Computed values

| crystal | symmetry | system | measured | functional | atomic volume [Å^3/atom] |
|---|---|---|---|---|---|
| PtPdSe4 | P-1 | - | - | rVV10 | 21.4 |
| VMoC2 | R3m | - | - | BLYP | 10.2 |
| PbSiGe2 | No. 12 | - | - | HISS | 25.4 |
| Sn2Ge5Si | No. 156 | - | - | AM05 | 25.7 |
| zirconium monotelluride (ZrTe) | No. 129 | -2.4% biaxial strain parallel to (001) | unstrained ZrTe (P-6m2): volume = 23.68 Å³/atom (diffraction) | r2SCAN+D3(BJ) | 24.4 |
| Ruddlesden–Popper antiperovskite Li7O2Br3 | - | - | volume = 14.66 Å³/atom (diffraction) | r²SCAN | 13.9 |
| BaAgSO | No. 47 | - | - | LDA | 20.6 |
| LiFe2IO6 | R3 | - | - | r2SCAN+rVV10 | 11.2 |
| Sc2GeS | No. 122 | - | - | PET-MAD-S 1.6 (machine-learned potential) | 26.8 |
| Ge4SSeTe2 | No. 160 | - | - | PBEsol | 23.3 |
| Sc2ZrGaC | No. 123 | - | - | r2SCAN+D3(BJ)-ATM | 17.7 |
| AgSn2Sb | No. 166 | - | - | LDA | 24.7 |